alpha-sodium cobalt oxide, biaxially strained by +1% in the (0001) plane, cell otherwise fixed
functional: DFT (LDA)
theoretical direct band gap: 0.893 eV

CaZn2N2 (P-3m1)
functional: DFT (PBEsol)
theoretical direct band gap: 0.796 eV
measured: band gap 1.9 eV (crystalline CaZn2N2, powder, 300 K, optical absorption)

NiAs-type magnesium selenide (P63/mmc)
functional: HSE06@PBE
theoretical direct band gap: 3.457 eV
measured: MgSe (zincblende, F-43m): band gap 4.0 eV

wurtzite boron phosphide (P63mc), at 3 GPa
functional: DFT (LDA)
theoretical direct band gap: 2.735 eV
measured: BP (F-43m): smallest direct gap 4.25 eV (film, photo- and electroreflectance)